Crystal, Space group, Case, expt., Theory, Remark, Result
Ta2W2Mo, "Fmm2, no. 42", -, -, GGA-PBE, -, density of electronic states g(E) within roughly 0.2 eV on either side of the Fermi level 0.553 states/eV per atom
V2S3Se, P3m1, "Br substituting for S (site 3 of 3), 1 in 12", -, LDA, -, density of electronic states g(E) within roughly 0.4 eV on either side of the Fermi level 0.606 states/eV per atom; spin polarization around the Fermi energy -4.97 %; total magnetic moment per cell 2.844 Bohr magnetons; max. atomic spin moment ms 0.720 Bohr magnetons
EuCo2Si2, I4/mmm, "(101) surface, 7.3 Å film", -, GGA-PBE, -, E_vac − EF 4.48 eV
Mg4ZnO5, "R-3m, no. 166", "Cu substitutional on Zn (Cu(Zn)), 1 in 4", -, GGA-PBE, -, total magnetic moment per cell 1 Bohr magnetons; max. atomic spin moment ms 0.613 Bohr magnetons
Ti2MoSi6, "C222, no. 21", -, -, GGA-PBE, -, unit cell dimension a 4.710 Å; unit-cell parameter b 8.166 Å; c 6.515 Å
Ga2AlN3, "Cm, no. 8", "neutral antisite Al on the Ga sublattice (Al(Ga)) (site 3 of 4), 24-atom cell, from the pure elements", -, PBE+D3(BJ), doubtful: it includes the strain energy of another functional's geometry, ΔEf -1.92 eV
Ga2AlPAs2, "P3m1, no. 156", "(11-20) slab, 6.0 Å film", -, HSE06@PBE, -, computed band-gap energy 1.03 eV
MgCd3, -, "(111) film, about 10 Å thick, with Pd for the outermost Cd", -, GGA-PBE, doubtful, density of electronic states g(E) within roughly 0.2 eV on either side of the Fermi level 0.437 states/eV per atom
PbSnSeS, "C2, no. 5", -, -, PET-OMAD-S (machine-learned potential), -, maximum zone-centre vibrational frequency of the computational cell 194.9 cm⁻¹
TiVO4, "Cmmm, no. 65", "neutral O vacancy defect (Va(O)) (next to 2 Ti and 1 V), 24-atom cell, from the pure elements", -, LDA, doubtful: it includes the strain energy of another functional's geometry, ΔEf 4.98 eV
LiNbO3-type LiTaO3, -, "W substitutional on Ta (W(Ta)), 1 in 8", -, GGA-PBEsol, doubtful: it includes the strain energy of another functional's geometry, substitution energy E_sub 3.25 eV
TiSiC2, "P3m1, no. 156", "As substitutional on C (As(C)) (site 6 of 6), 1 in 24", -, MACE-MPA-0 (machine-learned potential), -, substitution energy E_sub 1.24 eV
KRbMn2F6, "Fm-3m, no. 225", -, -, HSE, not the ground state, max. atomic spin moment ms 4.649 Bohr magnetons
B2 CsBr, -, "(110) slab, 12.0 Å film", bulk CsBr (Pm-3m): band gap = 7.3 eV, HSE06@PBE, -, computed direct band gap 5.057 eV
AlPb2TaO6, "Pmm2, no. 25", -, -, GGA-PBEsol, -, unit cell dimension a 3.942 Å; unit-cell parameter b 7.814 Å; c 3.945 Å
Mg2AuCu3, R-3m, "neutral Au-on-Cu antisite, under -0.75% of biaxial strain in the (0001) plane ({111} on the underlying cubic axes), 24-atom cell, from the pure elements", -, PET-OMat-S (machine-learned potential), -, ΔEf -0.28 eV
Sr2CrO4Cl, "Pbcm, no. 57", "neutral O vacancy defect (Vac(O)) (site 2 of 2), 32-atom cell, from the pure elements", -, r²SCAN, doubtful, ΔEf 4.34 eV
rutile-type IrO2, -, "neutral O self-interstitial (O(i)), 24-atom cell, O-rich", -, r²SCAN, -, ΔEf 3.68 eV
Al2AsP, "P-4m2, no. 115", "Te substitutional on P (Te(P)), 1 in 8", -, GGA-PBE, doubtful, substitution energy E_sub 1.49 eV
MoSi2C3, "Imm2, no. 44", "(010) slab, 9.7 Å film", -, LDA, -, E_vac − EF 5.50 eV
Mo2S3Te, "Pmn21, no. 31", "neutral Te vacancy defect (Vac(Te)), 24-atom cell", -, rev-vdW-DF2, -, average outward displacement of the defect's nearest neighbors -0.068 Å; max. displacement of host atoms 0.080 Å
B2 ScRu, Pm-3m, "(110) surface, 18.2 Å film", -, GGA-PBE, -, nearest-neighbor distance averaged over all atoms 2.746 Å; film thickness (nucleus to nucleus) 15.78 Å; minimum atomic pair distance r_min 2.715 Å
WGeSi, "I4mm, no. 107", "(100) slab, 9.9 Å film", -, PET-MAD-S 1.6 (machine-learned potential), -, surface energy γ 2.46 J/m2
AlBN2, "P3m1, no. 156", -, -, HSE06@PBE, -, computed band-gap energy 5.56 eV
inverse perovskite Ca3SnO, -, -, volume = 22.59 Å³/atom (diffraction), LDA, -, volume per atom 21.0 Å^3/atom
Li2TaNbO6, R3, "neutral O interstitial, 40-atom cell, from the pure elements", -, GGA-PBEsol, -, ΔEf 1.52 eV
InAl2As3, "P3m1, no. 156", "(11-20) slab, 6.2 Å film", -, GLLB-SC, -, computed direct band gap 1.308 eV
NiAs-type NiBi, P63/mmc, "(10-10) surface, 10.7 Å film", -, GGA-PBEsol, -, surface energy γ 0.87 J/m2
delta-MoN, "P63mc, no. 186", "Se substitutional on N (Se(N)) (site 2 of 2), 12.5% Se", -, GGA-PBEsol, -, unit cell dimension a 5.835 Å; c 5.788 Å; mean distance between the dopant and its 6 nearest neighbours 2.391 Å; per-atom volume change ΔV/V0 8.774 %
HfC, -, "(001) film, about 12 Å thick, with Nb for the outermost Hf", -, GGA-PBEsol, -, E_vac − EF 3.77 eV
HfMo2Si6, C222, "(001) surface, 6.5 Å film", -, r²SCAN, -, surface energy γ 2.15 J/m2
BiSbTe3, "R3m, no. 160", "free-standing 2D crystal, 1 layer", -, PBE+D3(BJ), doubtful, electron affinity (EA) 4.27 eV